KTlO2 [R-3m, no. 166] was studied in HSE06 hybrid DFT, where its calculated band gap Eg equals 2.11 eV.
Within HSE06+D3, half-Heusler ScPtSb is found to have a calculated band gap Eg of 1.02 eV.
cubic CsPbI3 was studied in HSE06 hybrid DFT, where its calculated band gap Eg equals 1.76 eV.
Within HSE06 hybrid DFT, Li2GeO3 [Cmc21, no. 36] is found to have a calculated band gap Eg of 5.71 eV. Experimentally, Li2GeO3 (Cmc21) has an optical gap of 6.0 eV.
Within HSE06 hybrid DFT, Cs2TlAlF6 [Fm-3m, no. 225] is found to have a calculated band gap Eg of 6.78 eV.
Within HSE06 hybrid DFT, ScOI [P4/nmm] is found to have a calculated band gap Eg of 3.06 eV.
NaLiS [P4/nmm, no. 129] was studied in DFT (PBEsol), where its calculated band gap Eg equals 3.10 eV.
Within HSE06 hybrid DFT, CsScO2 [Fd-3m, no. 227] is found to have a calculated band gap Eg of 4.39 eV.
Within r2SCAN meta-GGA, Li3LaSb2 [P-3m1, no. 164] is found to have a calculated band gap Eg of 0.46 eV.
LiZnSb [P4/nmm, no. 129] was studied in r2SCAN meta-GGA, where its calculated band gap Eg equals 0.00 eV.
Ba2AlNbO6 [Fm-3m] was studied in r2SCAN meta-GGA, where its calculated band gap Eg equals 3.46 eV.
Na2Mg(CO3)2 [R-3m] was studied in HSE06 hybrid DFT, where its calculated band gap Eg equals 5.51 eV.
Within r²SCAN+rVV10, K2AgTaS4 [Fddd, no. 70] is found to have a calculated band gap Eg of 2.73 eV.
monoclinic NaSbS2 was studied in HSE06 hybrid DFT, where its calculated band gap Eg equals 1.40 eV. Experimentally, it has a band gap of 1.73 eV (monoclinic, powder, 300 K, UV-Vis diffuse reflectance).
Within HSE06 hybrid DFT, FeOCl-type TiNBr is found to have a calculated band gap Eg of 1.60 eV.
SrNiH3 [Pm-3m, no. 221] was studied in r2SCAN meta-GGA, where its calculated band gap Eg equals 0.00 eV.